C4H8ClLiO2 (P212121): calculated and measured properties

Volume
- calculated, r2SCAN+rVV10: 9.39 Å³/atom
- experiment: 9.84 Å³/atom (120 K, diffraction)
- experiment: 9.82 Å³/atom (100 K, diffraction)